With PBEsol, we obtain for monoclinic NbLa2KO6 in #12 (-2% biaxial strain in the (001) plane) (remark: without LO-TO splitting) a highest Γ-point phonon frequency of 787 cm-1. Calculations on orthorhombic MgBaTe2 in #63 with PET-OMat-S (machine-learned potential) (remark: without LO-TO splitting) yield a highest Γ-point phonon frequency of 271 cm-1. With rVV10, we obtain for trigonal Zr3SnSTe7 in #156 (remark: without LO-TO splitting) a highest Γ-point phonon frequency of 251 cm-1. Calculations on trigonal ZnHgPb2S4 in #156 with MACE-MPA-0 (machine-learned potential) (remark: without LO-TO splitting) yield a highest Γ-point phonon frequency of 283 cm-1. Calculations on hexagonal IrNaTe2 in #194 (-1.5% biaxial strain in the (0001) plane) with HSE06 (remark: without LO-TO splitting) yield a highest Γ-point phonon frequency of 199 cm-1. With MACE-MPA-0 (machine-learned potential), we obtain for tetragonal Al5Co4Nb in #123 (remark: without LO-TO splitting) a highest Γ-point phonon frequency of 374 cm-1. Calculations on tetragonal CuAg9 in #123 with r2SCAN (remark: without LO-TO splitting) yield a highest Γ-point phonon frequency of 185 cm-1. With PBEsol, we obtain for Sn5S2Se2Te in R3m (remark: without LO-TO splitting) a highest Γ-point phonon frequency of 216 cm-1. Calculations on trigonal HgLiNaF6 in #149 with r2SCAN (remark: without LO-TO splitting) yield a highest Γ-point phonon frequency of 459 cm-1. Calculations on orthorhombic CrHf2N3 in #71 (+1.5% biaxial strain in the (001) plane, other dimensions held) with r2SCAN (remark: without LO-TO splitting) yield a highest Γ-point phonon frequency of 618 cm-1. With PET-MAD-S 1.6 (machine-learned potential), we obtain for monoclinic AgAuCs4As2 in #12 (remark: without LO-TO splitting) a highest Γ-point phonon frequency of 209 cm-1. Calculations on BeCd3S4 in P-43m with r2SCAN+D3(BJ)-ATM (remark: without LO-TO splitting) yield a highest Γ-point phonon frequency of 464 cm-1. With PET-MAD-S 1.6 (machine-learned potential), we obtain for tetragonal GaPt2TiSr in #119 (remark: without LO-TO splitting) a highest Γ-point phonon frequency of 253 cm-1. With vdW-DF-cx, we obtain for rhombohedral AlIn2ScN4 in #166 (remark: without LO-TO splitting) a highest Γ-point phonon frequency of 630 cm-1. Calculations on HgMg3Se3Te in P3m1 (-1.2% biaxial strain in the (11-20) plane) with r2SCAN (remark: without LO-TO splitting) yield a highest Γ-point phonon frequency of 295 cm-1. With PBEsol, we obtain for rhombohedral SnInYSrO6 in #146 (remark: without LO-TO splitting) a highest Γ-point phonon frequency of 623 cm-1. With r2SCAN, we obtain for K2TeCl4 in I4/mmm (remark: without LO-TO splitting) a highest Γ-point phonon frequency of 259 cm-1. With rVV10, we obtain for monoclinic TlCl2Br in #8 (at 3 GPa) (remark: without LO-TO splitting) a highest Γ-point phonon frequency of 239 cm-1. Experiment gives HgTe (zinc blende, F-43m) a highest zone-centre phonon of 116 cm⁻¹ (film, 1.5 K, resonant Raman scattering). With PBEsol, we obtain for cinnabar-type HgTe (+2% biaxial strain in the (11-20) plane, other dimensions held) (remark: without LO-TO splitting) a highest Γ-point phonon frequency of 164 cm-1. Measurements on SiC (3-layer polytype, F-43m) find a highest zone-centre phonon of 795 cm⁻¹ (Raman). With MEAM (force field), we obtain for 27R-SiC (remark: without LO-TO splitting) a highest Γ-point phonon frequency of 1202 cm-1. With r2SCAN, we obtain for rhombohedral Ni3PtSr2 in #166 (remark: without LO-TO splitting) a highest Γ-point phonon frequency of 190 cm-1. With MACE-MPA-0 (machine-learned potential), we obtain for tetragonal AgCd2Fe in #123 (+2% biaxial strain in the (001) plane) (remark: without LO-TO splitting) a highest Γ-point phonon frequency of 178 cm-1. With r2SCAN+D3(BJ)-ATM, we obtain for triclinic AlInBeTeSe3 in #1 (at 6 GPa) (remark: without LO-TO splitting) a highest Γ-point phonon frequency of 521 cm-1. With HSE06, we obtain for α-Pt2Si (+2.4% biaxial strain in the (100) plane) (remark: without LO-TO splitting) a highest Γ-point phonon frequency of 324 cm-1.